Simulation summary

[DFT-PBEsol] Cd2PI [R3m], +1.5% biaxial strain in the (0001) plane, other dimensions held: E_strain = 4.036 meV per atom, half-trace of the in-plane stress tensor (compression negative) = 1.466 GPa
[PBE+D3(BJ)] Tl₂Ga₂Se₃Te [P3m1]: formation energy per atom = -0.24 eV per atom
[DFT-PBEsol] YSnSbS₄, two-dimensional (2D) nanosheet (remark: doubtful: differences from other cells or methods may come from unequal k-meshes, smearings or other settings): conduction-band effective mass = 1.10 mₑ
[PET-OMat-S (machine-learned potential)] ZrTiGeSi₃ [C2] (remark: without LO-TO splitting): highest Γ-point phonon frequency = 377 cm⁻¹
[GLLB-SC] Re₂Se₃S, two-dimensional (2D) nanosheet (remark: doubtful): conduction-band effective mass = 1.24 mₑ
[rSCAN] Sr₂MnO₃Cl [P4/nmm], (100)-layered antiferromagnetic order: calculated band gap E_g = 0.00 eV
[DFT-PBEsol] D019 YAl3 [P63/mmc], -3.6% biaxial strain in the (0001) plane: atomic volume = 18.4 Å³ per atom
[DFT-PBE] ZnGeN₂ [R3m], uniaxial strain ε = +1% along [0001]: atomic volume = 12.2 Å³ per atom; vs experiment: unstrained ZnGeN2 (Pna21): volume = 11.40 Å³/atom (diffraction)
[MACE-MPA-0 (machine-learned potential)] InAlO₃ [R32], (0001)-plane biaxial strain: +1%: atomic volume = 11.0 Å³ per atom
[DFT (LDA)] Zn2SiO4 [I-42m]: formation energy per atom = -2.33 eV per atom; vs experiment: Zn2SiO4 (willemite, R-3): formation enthalpy = -1636.5 kJ/mol, or -2.4231 eV/atom (298 K)
[DFT-PBEsol] TiCu [P-6m2]: D(E) averaged from about 0.2 eV below to about 0.2 eV above E_F = 1.072 states/eV per atom, Fermi-surface average of v_F = 2.932 10⁵ m/s
[DFT-PBE] Zr₂CrCN₂ [P3̄m1]: magnetic moment = 0.39 Bohr magnetons per atom